Computed values

compound	symmetry	method	remark	result	expt.
LiAl₂VN₄	#31	HSE06	-	calculated E_gap 3.84 eV	-
Li₅MgAlSi	#160	r²SCAN	-	ΔH_f -0.17 eV per atom	-
KAg₂PS₄	#121	HSE06	-	calculated E_gap 2.27 eV	band gap = 2.92 eV (powder, optical absorption edge)
LiLaI₂	#164	r²SCAN	-	smallest principal value of the phonon-limited resistivity tensor at 300 K 42.15 μΩ cm; ratio of the largest to the smallest principal resistivity 17.40; Ziman resistivity ρ_e-ph at T = 77 K (r²SCAN) 13.95 μΩ cm; temperature coefficient of resistivity (TCR) due to electron-phonon scattering at 300 K, calculated with r2SCAN 0.34 % per K; r2SCAN Drude scattering time τ at 300 K 13.5 fs; unscreened plasma frequency ω_p from the r²SCAN functional 2.43 eV	-
KReO4	C2/m	r²SCAN	-	volume 17.1 Å^3/atom	KReO4 (I41): volume = 16.84 Å³/atom (diffraction)
rhombohedral lead zirconate	#161	r²SCAN	-	static dielectric constant κ 57.7	PbZrO3 (Pbam): static permittivity = 200
CuAu₂Sn₃Sb₃	#160	r²SCAN, for the best-conducting or the mean polarisation	-	lowest plasmon energy for the most conductive or the average polarisation 14.50 eV	-
alpha-cadmium chromate	-	r²SCAN	-	ΔH_f -1.71 eV per atom	-
La₂Cu₃Cd₁₄	#166	a learned potential, Reuss's bound at 300 K, on a structure that the potential relaxed and DFT didn't	-	MLIP-predicted bulk modulus (Reuss average) at 300 K 69.5 GPa	-
Na₈OF₃	#166	r²SCAN+rVV10	-	volume 19.8 Å^3/atom	-
BaNb2O6	P4	r²SCAN	-	ΔH_f -3.10 eV per atom	-
tetragonal TaNi₃	-	r²SCAN	-	density ρ 12.35 g cm⁻³; atomisation energy per atom 5.82 eV per atom; total density of states (TDOS) at E_F 0.36 per eV per atom	-
ThPt₂B₂C	#139	derived from r²SCAN and from Eliashberg theory (on PBEsol's linear response)	-	μ₀H_c(0 K) 107 mT	-
ZrZn	#221	r²SCAN	-	total magnetic moment per atom 0.00 μB per atom	-
Li₂Be(CN₂)₂	#132	HSE06	without LO-TO splitting	highest Γ-point phonon frequency 2308 cm^-1	-
Ca2Pd2Cd	Immm	phonons alone in r²SCAN, at 300 K	-	electron λ_mfp (300 K, r2SCAN) 18.3 nm	-